First-principles data

B4 magnesium sulfide / PET-OMAD-S (machine-learned potential) / mean atomic volume: 22.5 A^3/atom; vs experimental value: MgS (Fm-3m): volume = 17.61 Å³/atom (diffraction)
spinel zinc thiochromite, -2.4% isotropic strain within the (001) plane / CHGNet 0.3.0 (machine-learned potential) / E(ε) − E(0): 7.585 meV per atom / avg. in-plane stress (+ = tension): -2.578 GPa
ε-tantalum nitride [P-62m, #189], +1.5% equibiaxial strain in (10-10), other strain components zero / r2SCAN / mean nearest-neighbour distance: 2.098 angstrom / minimum first-shell coordination distance d_min of Ta: 2.049 angstrom / maximum distance from Ta to its first-shell neighbors: 2.198 angstrom
Fe2STe, 2D sheet / WC (remark: doubtful) / theoretical bandgap: 0.00 eV